Within PBEsol, a (100) slab of monoclinic YNbO4 [P2_1] (film 10.2 angstroms in thickness) is found to have a mean distance to the nearest neighbour of 1.986 Å, a distance between the film's outermost nuclei of 9.592 Å and a shortest distance between two atoms of 1.816 Å. Within PBE+D3(BJ), a neutral S-on-Se antisite defect (SSe) in rhombohedral ordered ZnS0.5Se0.5 [R3m] (28-site supercell, all Δμ = 0 relative to the elemental phases) (remark: doubtful: it includes the strain energy of another functional's geometry) is found to have a formation energy of -0.6 eV. Within LDA, hexagonal MoN [P6_3/mmc] is found to have a volume of 10 Å³ per atom. When MoN (P63mc) is measured, the volume is 10.01 Å³/atom (diffraction). tetragonal BaSr3F4I4 [I4mm] was studied in HSE06@PBE, where its computed band gap equals 5.2 eV. Within PET-OMat-S (machine-learned potential), tetragonal Zr3InCN3 [P4/mmm] is found to have an energy of mixing from In4CN3 and Zr4CN3 in the Pm-3m structure of 68.77 meV/atom. Within r²SCAN, a (010) slab of orthorhombic AgCuS [Cmcm] (film 6.7 angstroms in thickness) is found to have a surface energy of 0.4 J/m². VWGe2Si2 [Cmmm] was studied in PBE, where its elastic Debye temperature equals 552.0 K. Within PBEsol, a (101) slab of tetragonal PdPb2 [I4/mcm] (film 4.5 angstroms in thickness) is found to have a work function of 4.1 eV. Within HSEsol, a (010)-oriented slab of ScIn2AlN4 (~8 Å thick, indexed on the ordered crystal's axes, outermost N replaced by As) is found to have a computed band gap of 1.9 eV. rhombohedral Hf2CN [R-3m] was studied in r²SCAN, where its density of states within about 0.4 eV of the Fermi level equals 0.197 states/eV per atom. Within PET-OMat-S (machine-learned potential), hexagonal Sc3Cd [P6_3/mmc] is found to have a volume of 23 Å³ per atom. A two-dimensional (2D) nanosheet of CdGeBr6 was studied in optB88-vdW (remark: doubtful), where its hole mass (harmonic mean over directions) equals 1.526 m_e.